La2Ni2Ga in P4/mbm was studied in DFT (r2SCAN), where its cell volume per atom equals 21.1 Å³/atom. Within DFT (r2SCAN), Zr3RhPdAuZn3 in P-6 is found to have a cell volume per atom of 17.4 Å³/atom. ferric vanadate in No. 82 was studied in r²SCAN+U, where its cell volume per atom equals 21.7 Å³/atom. Experimentally, FeVO4 (Cmcm) has a volume of 11.86 Å³/atom (diffraction). Within DFT (r2SCAN), K$_4$Y$_3$BiO$_8$ in No. 166 is found to have a cell volume per atom of 16.4 Å³/atom.